ClHg2 (R-3m, No. 166) by r2SCAN+D3 => ρ_calc 9.24 g/cm³
Ba2P4Si (I-42d, No. 122) by r2SCAN => ρ_calc 3.88 g/cm³, formation energy ΔEcp relative to the most competing phases -44 meV per atom, cohesive energy of the solid 4.14 eV per atom
CsO4Tl2V (P2_1/m, No. 11) by r2SCAN+rVV10 => shear modulus 9 GPa, modulus of elasticity in tension 25 GPa
Ag2BrCl3 (R-3m, No. 166) by HSE06 => theoretical Eg 1.77 eV
MgCN3H3 (P6_3/m, No. 176) by r2SCAN => magnetization M 0.00 μB/atom
Au2CsI6Rb (I-4m2, No. 119) by HSEsol => heat of formation -0.76 eV per atom
C11I2La8N22 (C2/m, No. 12) by r2SCAN+rVV10 => theoretical Eg 2.40 eV
CoFe5Ga2 (Amm2, No. 38) by r2SCAN => largest site-resolved magnetic moment 2.70 μ_B, saturation magnetization 1.71 T, Fermi-level spin polarization magnitude 32 %, min(E_non-FM) − EFM 54 meV per magnetic atom
CoI2 (Pnnm, No. 58) by r2SCAN+U+rVV10 => ρ_calc 5.68 g/cm³, formation energy ΔEcp relative to the most competing phases 67 meV per atom; vs measured: CoI2 (P-3m1): density = 5.68 g/cm³ (288 to 298 K)
CsCrF3 (I4/mcm) by PBE => heat of formation -2.48 eV per atom
K2CuNbSe4 (Fddd) by r2SCAN+rVV10 => ρ_calc 4.02 g/cm³, formation energy ΔEcp relative to the most competing phases -5 meV per atom, cohesive energy of the solid 4.03 eV per atom
MgSiF6·2H2O (P-1, No. 2) by r2SCAN+rVV10 => atomic volume 9.0 Å³ per atom
Br8PdPt (I-4, No. 82) by HSE06 => theoretical smallest direct band-gap energy Eg,dir 1.46 eV
TiTaGaC (P63mc) by PBE => ρ_calc 9.19 g/cm³, cohesive energy of the solid 6.67 eV per atom, density of states at the Fermi energy 0.30 per eV per atom
Zr4SiTe2Cl2 (I4/mmm) by r2SCAN+rVV10 => ρ_calc 5.44 g/cm³, cohesive energy of the solid 5.26 eV per atom, density of states at the Fermi energy 0.621 per eV per atom
CrO4Tl2 (Fddd, No. 70) by PBE => heat of formation -1.49 eV per atom; vs measured: CrO4Tl2 (Pnma): formation enthalpy = -225.8 kcal/mol (298 K)
Co8H (Fm-3m, No. 225), transition: Curie by PBE force theorem => Weiss constant θ from force-theorem Jij 1494 K, energy width of the spin-wave dispersion within the force-theorem approach 704 meV, coefficient D of the long-wavelength magnon dispersion ħω ≈ Dq² from the force theorem 629 meV Å²
CsI3Sn (Pnma, No. 62) by r2SCAN+rVV10 => atomic volume 45.5 Å³ per atom; vs measured: volume = 43.59 Å³/atom (300 K, diffraction)
F6MgSn2 (P2_1/c, No. 14) by r2SCAN => ρ_calc 3.72 g/cm³, formation energy ΔEcp relative to the most competing phases 24 meV per atom
ClI2Mo (Amm2, No. 38) by r2SCAN+rVV10 => atomic volume 32.6 Å³ per atom
HgPt4S5 (I-4m2) by r2SCAN => magnetization M 0.00 μB/atom
Ti2WRu4Si (P4/mmm) by r2SCAN => atomic volume 13.9 Å³ per atom
TbScS3 (R32) by r2SCAN => heat of formation -2.26 eV per atom
InLiRhTa (F-43m, No. 216) by r2SCAN => magnetization M 0.00 μB/atom